Simulation summary

| Crystal | Symmetry | Case | Functional | Remark | Result | experimental value |
|---|---|---|---|---|---|---|
| WVS4 | P-3m1, no. 164 | - | PBE+D3(BJ) | - | magnetization M 0.13 μB per atom | - |
| Mn3Ni3Sn2 | Amm2, no. 38 | - | DFT-PBEsol | - | DOS within ~0.2 eV of E_F 0.882 states/eV per atom; spin polarisation near the Fermi level -7.95 %; highest spin magnetic moment among all atomic sites 2.259 μ_B | - |
| Sn2GeSiO8 | I-4, no. 82 | +1.5% biaxial strain in the (100) plane | DFT-PBEsol | - | unit cell dimension c 10.86 Å; theoretical density 6.297 g/cm³; avg. NN distance r_NN 1.789 Å; shortest Sn nearest-neighbour distance 2.063 Å; longest Sn–X distance (X = first-shell neighbor) 2.300 Å; relative change in the (100) interplanar spacing -1.413 % | - |
| cubic barium zirconate | - | +1.2% biaxial strain in the (110) plane | rigid-ion Morse (force field) | - | average volume per atom 15.0 Å^3/atom | unstrained BaZrO3 (Pm-3m): volume = 14.73 Å³/atom (diffraction) |
| InGa2P3 | P63mc, no. 186 | - | DFT-PBE | - | electron effective mass m* 0.08 m_e | - |
| Li5Cl4Br | Immm, no. 71 | +2.4% biaxial strain in the (010) plane | CHGNet 0.3.0+D3(BJ) (machine-learned potential) | - | strain energy per atom 3.361 meV per atom; mean biaxial stress (tension positive) 1.338 GPa | - |
| GaB4N5 | R3m, no. 160 | +2% biaxial strain in the (10-10) plane | DFT-PBEsol | - | average volume per atom 7.1 Å^3/atom | - |
| YCrO3 | Pnma | +2% biaxial strain in the (100) plane | DFT (r2SCAN) | not the ground state; doubtful | directionally averaged hole effective mass (harmonic mean) 2.671 m_e | - |
| AgCuIn2 | P3m1, no. 156 | - | MACE-MPA-0 (machine-learned potential) | - | polycrystalline shear modulus in the Voigt-Reuss-Hill approximation 7.58 GPa; Hill Young's modulus E_H 21.78 GPa; elastic constant C11 64.38 GPa; elastic constant C12 52.05 GPa; elastic constant C13 50.96 GPa; elastic constant C33 84.73 GPa | - |
| zirconium cobalt hydride | Cmcm, no. 63 | spins ferromagnetic | DFT (r2SCAN) | doubtful | average volume per atom 8.0 Å^3/atom | - |
| purple gold (AuAl2) | - | +1% uniaxial strain along [111], other dimensions held | LAK | - | DOS within ~0.2 eV of E_F 0.295 states/eV per atom; Fermi velocity averaged over the Fermi surface 11.27 10⁵ m/s; strain energy per atom 1.060 meV per atom; applied uniaxial stress (σ > 0 for tension) 1.864 GPa | - |
| LiC6 | P6/mmm | - | DFT-PBE | - | average volume per atom 8.6 Å^3/atom | - |
| SnZrO3 | R3m | -0.5% biaxial strain in the (0001) plane | DFT-PBEsol | without LO-TO splitting | highest optical phonon frequency at Γ 594 cm-1 | - |
| Sc5AlN6 | C2/m, no. 12 | - | SevenNet-0+D3(BJ) (machine-learned potential) | without LO-TO splitting | highest optical phonon frequency at Γ 711 cm-1 | - |
| ZrS2 | - | sheet | DFT (r2SCAN) | - | ionisation energy 6.81 eV | - |
| RbMnSb | P4/nmm, no. 129 | -1.5% biaxial strain in the (001) plane | DFT-PBEsol | - | average volume per atom 29.3 Å^3/atom | unstrained RbMnSb (P4/nmm): volume = 31.60 Å³/atom (diffraction) |
| WS2 | P63/mmc | +1% uniaxial strain along [11-20] | DFT (r2SCAN) | doubtful: it includes the strain energy of another functional's geometry | strain energy per atom -1.262 meV per atom | - |
| HfNiGe | P4/nmm, no. 129 | - | MACE-MPA-0 (machine-learned potential) | - | compression modulus 148 GPa | - |
| Pb2TiTaO6 | P4/mmm, no. 123 | - | DFT-PBEsol | - | DOS within ~0.2 eV of E_F 0.292 states/eV per atom | - |
| CsTlI3 | Pm-3m, no. 221 | - | SevenNet-0 (machine-learned potential) | without LO-TO splitting | highest optical phonon frequency at Γ 88 cm-1 | - |
| W5HfCN5 | P3m1, no. 156 | - | DFT-PBEsol | - | theoretical density 15.45 g/cm³; avg. NN distance r_NN 2.125 Å; lattice parameter along the a axis 3.210 Å; unit cell dimension c 14.21 Å; average of the 6 shortest interatomic distances from the W site 2.192 Å | - |
| rock-salt strontium sulfide | - | +2.4% biaxial strain in the (110) plane | PBE+D3 | - | average volume per atom 28.6 Å^3/atom | unstrained SrS (Fm-3m): volume = 27.14 Å³/atom (diffraction) |
| GeZrO4 | Cmmm | - | PW91 | - | speed of sound (shear waves, polycrystal) 4.247 km/s; Debye temperature from elastic constants 622.6 K | - |
| MgZnO2 | P3m1, no. 156 | - | DFT-PBEsol | - | lattice parameter along the a axis 3.264 Å; unit cell dimension c 10.29 Å; theoretical density 4.258 g/cm³; avg. NN distance r_NN 1.973 Å | - |